cubic AlSe3Y in Pm-3m, 2.5 GPa
functional: DFT-PBEsol
cell volume per atom: 21.9 Å³/atom

ScTaO4 in Cmc21, +3% uniaxial strain along [010]
functional: DFT-r2SCAN
cell volume per atom: 12.8 Å³/atom

diamond cubic Si
functional: DFT-HSE06
calculated energy band gap: 1.17 eV
measured: band gap 1.12 eV (cubic, 298 K)

monoclinic Co2Ge4NiPd in Pm, lattice fixed to that of Pt2PdNiGe4
functional: DFT-PBE
density of states within about 0.2 eV of the Fermi energy: 0.443 states/eV per atom

MnCl2 in C2/m, -1.2% biaxial strain in the (001) plane
functional: rVV10
total magnetic moment per atom: 0.00 μB per atom

orthorhombic MoSe8W3 in Imm2, under biaxial strain of -1.5% in the (010) plane
functional: TPSS
directional harmonic mean hole mass ⟨1/mh*⟩⁻¹: 0.963 m_e

cubic Ba2FeLaO6 in Fm-3m
functional: DFT-PBE
remark: doubtful
directional harmonic mean hole mass ⟨1/mh*⟩⁻¹: 1.702 m_e

moncheite (PtTe2)
functional: r2SCAN+rVV10
density of states within about 0.2 eV of the Fermi energy: 0.380 states/eV per atom

tetragonal Se2Sn in I-42d
functional: GW (G0W0 from PBE)
calculated energy band gap: 1.87 eV
measured: Se2Sn (P-3m1): band gap 1.31 eV (indirect absorption edge at 5-300 K)

rhombohedral AsBrMo in R3m
functional: DFT (LDA)
CBM effective mass: 0.42 m_e

orthorhombic In2SSe in Pmn2_1
functional: DFT-PBE
formation enthalpy: -0.50 eV atom⁻¹

MnRh2Ti in Fm-3m
functional: RPBE
total magnetic moment per atom: 1.20 μB per atom

monoclinic Al2AsP in Cm, uniaxial strain ∥ [100]: +0.5%
functional: DFT-PBEsol
strain energy: 0.214 meV/atom
uniaxial stress (+ tensile, − compressive): 0.649 GPa

InAlPSb in P3m1
functional: DFT-r2SCAN
a: 4.217 angstrom
lattice parameter c: 7.079 angstrom
density: 4.486 g/cm3
average distance from each atom to its closest neighbor: 2.563 angstrom
smallest first-neighbour distance of aluminum: 2.517 angstrom
maximum first-shell bond length around aluminum: 2.658 angstrom

GeSb2S4, sheet, -1% biaxial strain in its plane
functional: PET-MAD-S 1.6 (machine-learned potential)
strain energy: 1.070 meV/atom
average in-plane stress (tensile positive): -0.979 N/m

monoclinic MnO20Sn9 in C2/m
functional: PBE+U
largest atomic spin magnetic moment: 3.180 Bohr magnetons

tetragonal HfN3NbZr in I4mm, under biaxial strain of +1.6% in the (001) plane
functional: DFT-PBE
density of states within about 0.2 eV of the Fermi energy: 0.371 states/eV per atom
strain energy: 11.18 meV/atom
average in-plane stress (tensile positive): 9.515 GPa

Cd2STe in P3m1, P3m1 order with 12% unlike pairs
functional: DFT-PBEsol
formation enthalpy: -0.45 eV atom⁻¹

trigonal NW2 in P-31m, lattice fixed to that of Ta2N
functional: DFT-PBE
average distance from each atom to its closest neighbor: 2.131 angstrom
W-site bond length averaged over the 3 nearest neighbours: 2.161 angstrom

tetragonal Fe2Ni in I4/mmm, initial structure: Fmmm
functional: DFT-r2SCAN
cell volume per atom: 11.4 Å³/atom

Ba2In2O5 in Pmm2
functional: MACE-MPA-0 (machine-learned potential)
cell volume per atom: 17.5 Å³/atom
measured: Ba2In2O5 (Ima2): volume 16.97 Å³/atom (diffraction)

HgCdSeTe in R3m
functional: Stillinger-Weber (force field)
min. optical phonon freq. at Γ (imag. as negative): 52.10 cm^-1

orthorhombic In2STe in Ima2, 4 GPa
functional: DFT-r2SCAN
a: 6.693 angstrom
cell parameter along the b axis: 7.925 angstrom
lattice parameter c: 7.952 angstrom
density: 6.131 g/cm3
average distance from each atom to its closest neighbor: 2.770 angstrom
smallest first-neighbour distance of tellurium: 2.794 angstrom

hexagonal MgTe4Y2 in P-6m2, under biaxial strain of +1% in the (0001) plane
functional: DFT-PBE
strain component in the direction normal to (0001): -0.549 %

WSe3 in P6/mmm
functional: HSE03
calculated energy band gap: 0.00 eV

tetragonal O8ScSi2Ta in I-4m2, uniaxial strain ∥ [001]: +1%
functional: optB86b-vdW
CBM effective mass: 1.75 m_e

tetragonal Al4CoNiPt2 in I4mm, under biaxial strain of -2% in the (001) plane
functional: DFT-PBEsol
density of states within about 0.2 eV of the Fermi energy: 0.486 states/eV per atom
largest atomic spin magnetic moment: 0.000 Bohr magnetons
strain energy: 3.800 meV/atom
average in-plane stress (tensile positive): -1.758 GPa

trigonal Ga4SSe3 in P3m1, [11-20]–[0001] shear strain: +1.2%
functional: DFT (LDA)
directional harmonic mean hole mass ⟨1/mh*⟩⁻¹: 0.264 m_e

TaN in P-62m, -1.5% biaxial strain in the (0001) plane
functional: DFT-PBEsol
cell volume per atom: 11.0 Å³/atom
measured: unstrained TaN (P-62m): volume 11.34 Å³/atom (diffraction)

CoAl2O4 in Fd-3m, on the lattice of CoNi2O4
functional: DFT (LDA)
total magnetic moment per atom: 0.43 μB per atom

monoclinic S6Sn2Zr in C2/m
functional: r2SCAN+D3(BJ)
directional harmonic mean hole mass ⟨1/mh*⟩⁻¹: 1.173 m_e

MgCdZn2S4 in P3m1
functional: PBEsol+D3(BJ)
CBM effective mass: 0.17 m_e